{"compound": "Ru2CO", "space_group": "P-6m2, no. 187", "method": "MACE-MPA-0 (machine-learned potential)", "remark": "without LO-TO splitting", "top zone-centre optical mode [cm-1]": 510}
{"compound": "2H-TaS2", "space_group": "P63/mmc, no. 194", "method": "r2SCAN+rVV10", "remark": "without LO-TO splitting", "top zone-centre optical mode [cm-1]": 405, "experiment": "highest zone-centre phonon 400 cm⁻¹ (2H, Raman spectroscopy)"}
{"compound": "W2HfS3Se3", "system": "2D form", "method": "SevenNet-0 (machine-learned potential)", "remark": "without LO-TO splitting", "top zone-centre optical mode [cm-1]": 360}
{"compound": "Fe2Ba3O6", "space_group": "I4/mmm, no. 139", "method": "rigid-ion Morse (force field)", "remark": "without LO-TO splitting", "top zone-centre optical mode [cm-1]": 600}
{"compound": "NiMo", "space_group": "P4/mmm, no. 123", "method": "PBE", "remark": "without LO-TO splitting", "top zone-centre optical mode [cm-1]": 233}
{"compound": "Mg7CaGe4", "space_group": "P-43m, no. 215", "system": "on the lattice of CaMg7Si4", "method": "PBE", "remark": "without LO-TO splitting", "top zone-centre optical mode [cm-1]": 312}
{"compound": "SnHgGeO", "space_group": "R3m, no. 160", "method": "SevenNet-l3i5 (machine-learned potential)", "remark": "without LO-TO splitting", "top zone-centre optical mode [cm-1]": 535}
{"compound": "TiZrO4", "space_group": "Cmmm, no. 65", "system": "+1.6% biaxial strain in the (100) plane", "method": "rigid-ion Morse (force field)", "remark": "without LO-TO splitting", "top zone-centre optical mode [cm-1]": 882, "experiment": "unstrained TiZrO4 (zirconium titanate, Zr/Ti disordered, Pbcn): highest zone-centre phonon 790 cm⁻¹ (powder, Raman spectroscopy)"}
{"compound": "CuK4P2", "space_group": "R-3m, no. 166", "method": "PET-OMat-S (machine-learned potential)", "remark": "without LO-TO splitting", "top zone-centre optical mode [cm-1]": 393}
{"compound": "TaVS5", "space_group": "I4mm", "method": "PET-MAD-S 1.6 (machine-learned potential)", "remark": "without LO-TO splitting", "top zone-centre optical mode [cm-1]": 467}
{"compound": "LuGa2AlO6", "space_group": "R3", "method": "SevenNet-0 (machine-learned potential)", "remark": "without LO-TO splitting", "top zone-centre optical mode [cm-1]": 661}
{"compound": "Y2AlBN4", "space_group": "Pm", "method": "PET-OMat-S (machine-learned potential)", "remark": "without LO-TO splitting", "top zone-centre optical mode [cm-1]": 1125}
{"compound": "Al2AsN", "space_group": "P4/mmm, no. 123", "system": "-1.5% uniaxial strain along [100]", "method": "r²SCAN", "remark": "without LO-TO splitting", "top zone-centre optical mode [cm-1]": 491}
{"compound": "ScSbSTe2", "space_group": "R3m, no. 160", "method": "PBE+D3(BJ)", "remark": "without LO-TO splitting", "top zone-centre optical mode [cm-1]": 267}
{"compound": "MoWSTe3", "space_group": "P3m1, no. 156", "method": "rev-vdW-DF2", "remark": "without LO-TO splitting", "top zone-centre optical mode [cm-1]": 390}
{"compound": "CrMnF4", "space_group": "Cmmm, no. 65", "method": "MACE-MPA-0 (machine-learned potential)", "remark": "without LO-TO splitting", "top zone-centre optical mode [cm-1]": 462}